First-principles data

Calculations on Ag2VPO6 (C2/m) with DFT-PBEsol yield an a-axis length of 12.56 angstrom, a lattice parameter b of 6.249 angstrom, a c lattice constant of 6.219 angstrom, a density of 5.361 g/cc, an average nearest-neighbour interatomic distance of 1.714 angstrom and a lattice angle β of the conventional cell of 92.18 deg. In the lab, Ag2VPO6 (C2/m) shows a = 12.431, b = 6.298, c = 6.3 Å (single crystal, single-crystal X-ray diffraction, on the paper's own axes).
With DFT-r2SCAN, we obtain for La4Hf3 (I4/mmm) an a-axis length of 3.331 angstrom, a c lattice constant of 37.75 angstrom, a density of 8.653 g/cc, an average nearest-neighbour interatomic distance of 3.260 angstrom and an average nearest-neighbor distance around La (CN = 12) of 3.620 angstrom.
Calculations on a (10-10) slab of LiLaAg2P2 (around 15 Å in thickness, indices relative to the ordered structure's axes) with DFT-PBEsol yield an a-axis length of 4.261 angstrom, a lattice parameter b of 6.917 angstrom, an average nearest-neighbour interatomic distance of 2.577 angstrom and a thickness between the outermost atoms of 13.37 angstrom.
Calculations on VMo5Ge2 (P-4m2) with DFT-r2SCAN yield an a-axis length of 4.924 angstrom and a c lattice constant of 4.851 angstrom.
Calculations on P substituting for N in Hf6NO (R-3) (1 in 4) with DFT-r2SCAN yield an a-axis length of 5.596 angstrom, a c lattice constant of 15.68 angstrom, a ⟨dNN⟩ (dopant site, 6-fold coordination) of 2.450 angstrom and a relative change in volume per atom of 2.720 %.
With DFT-r2SCAN, we obtain for Si substituting for N in Ga4NP2As (Cm) (1 in 4) an a-axis length of 12.48 angstrom, a lattice parameter b of 3.755 angstrom, a c lattice constant of 6.560 angstrom, a ⟨dNN⟩ (dopant site, 4-fold coordination) of 2.380 angstrom and a relative change in volume per atom of 3.731 %.
Calculations on a Nb_Pt center in face-centered cubic Pt (with 12.5% niobium) with DFT-r2SCAN yield an a-axis length of 3.958 angstrom, a ⟨dNN⟩ (dopant site, 12-fold coordination) of 2.798 angstrom and a relative change in volume per atom of 1.336 %.
With DFT-HSE06, we obtain for Pd substituting for Si (6-fold site) in gamma-Si3N4 (Fd-3m) (16.7% Pd) an a-axis length of 7.844 angstrom, a ⟨dNN⟩ (dopant site, 6-fold coordination) of 1.991 angstrom and a relative change in volume per atom of 5.238 %.
With DFT-HSE06, we obtain for a nanosheet of HfS2Br2 an a-axis length of 6.767 angstrom, a lattice parameter b of 11.97 angstrom and a thickness between the outermost atoms of 3.937 angstrom.
With DFT-r2SCAN, we obtain for an I_S center in In5Te2Se2S (R3m) (1-in-4 replacement) an a-axis length of 4.217 angstrom, a c lattice constant of 54.19 angstrom, a ⟨dNN⟩ (dopant site, 6-fold coordination) of 3.242 angstrom and a relative change in volume per atom of 3.461 %.
With DFT-r2SCAN, we obtain for Au substituting for Nb in Ca2Nb2O7 (Fd-3m) (1 in 8) an a-axis length of 10.42 angstrom, a ⟨dNN⟩ (dopant site, 6-fold coordination) of 1.985 angstrom and a relative change in volume per atom of -0.484 %.
With DFT-r2SCAN, we obtain for As substituting for Si (site 4 of 5) in Si4C (C2) (1 in 32) an a-axis length of 11.15 angstrom, a lattice parameter b of 4.984 angstrom, a c lattice constant of 7.842 angstrom, a ⟨dNN⟩ (dopant site, 2-fold coordination) of 2.229 angstrom and a relative change in volume per atom of 0.847 %.